1. Na3AgS2 (Ibam), +0.5% biaxial strain in the (001) plane: RPBE elastic strain energy 0.183 meV atom⁻¹, average in-plane stress (σxx + σyy)/2 (tensile > 0) 0.231 GPa
2. SnCdAs2 (P-4m2, tetragonal): revPBE bulk modulus B0 47 GPa
3. Nb2Ta2HfN5 (I4mm, tetragonal), +1.5% (001) biaxial strain, out-of-plane dimension fixed: GGA-PBEsol average in-plane stress (σxx + σyy)/2 (tensile > 0) 12.09 GPa
4. Cu3Pt7 (C2, monoclinic): GGA-PBE density of states N(E) averaged over approximately EF ± 0.2 eV 1.204 states/eV per atom
5. W2Se3Te (P3m1), at 4 GPa: LDA hole eff. mass (directional harmonic avg.) 0.892 m_e
6. HgZnSeTe (R3m, rhombohedral): LAK cell volume per atom 30.8 Å³/atom
7. Ga3AlO6 (Cm): GGA-PBEsol calculated band-gap energy 2.64 eV; vs experiment: Al0.5Ga1.5O3 (alloy, monoclinic beta, C2/m): band gap 5.15 eV (film, XPS energy loss onset)
8. MnNiCo2 (I4/mmm, tetragonal), lattice fixed to that of Co2NiAl: GGA-PBE average distance from each atom to its closest neighbor 2.505 Å, average distance from the Mn site to its 12 nearest neighbors 2.529 Å
9. Mo2WTaSe8 (Pmm2, orthorhombic): GFN1-xTB (tight binding) (remark: without LO-TO splitting) maximum zone-center phonon frequency (no LO-TO splitting) 292 cm⁻¹
10. ordered LaCl1.5I1.5 (Amm2, orthorhombic), -0.75% [100] uniaxial strain: MACE-MPA-0+D3(BJ) (machine-learned potential) cell volume per atom 31.7 Å³/atom
11. WVTiGe6 (P2, monoclinic), +2.4% [010] uniaxial strain: LDA calculated band-gap energy 0.00 eV
12. Sc2InAlO6 (P-6m2): GGA-PBEsol cell volume per atom 11.6 Å³/atom
13. Ba2OTe (P3m1): r²SCAN (remark: doubtful: it includes the strain energy of another functional's geometry) enthalpy of formation -1.99 eV per atom
14. Hf4Sr2PbBaO12 (I4/mmm, tetragonal), -0.5% isotropic strain within the (001) plane: PBE0@PBE calculated smallest direct gap 6.053 eV
15. ordered Si0.25Ge0.75 (P3m1, trigonal), +2% isotropic strain within the (0001) plane: CHGNet 0.3.0 (machine-learned potential) elastic strain energy 2.783 meV atom⁻¹, average in-plane stress (σxx + σyy)/2 (tensile > 0) 0.933 GPa
16. AlSbO4 (P3121, trigonal), +1.5% isotropic strain within the (0001) plane: PBE+D3 elastic strain energy 1.061 meV atom⁻¹, average in-plane stress (σxx + σyy)/2 (tensile > 0) 0.729 GPa